{"compound": "Ge4SSe3", "space_group": "#6", "system": "(001) biaxial strain, ε = +1%", "experiment": "GeS0.25Se0.75 (alloy, Pnma): band gap = 1.27 eV (nanostructure, diffuse reflectance)", "method": "HSE06@PBE", "theoretical band gap Eg [eV]": 1.54}
{"compound": "MnFePt6", "space_group": "P4/mmm", "method": "revPBE", "magnetic moment per atom [μ_B/atom]": 1.10}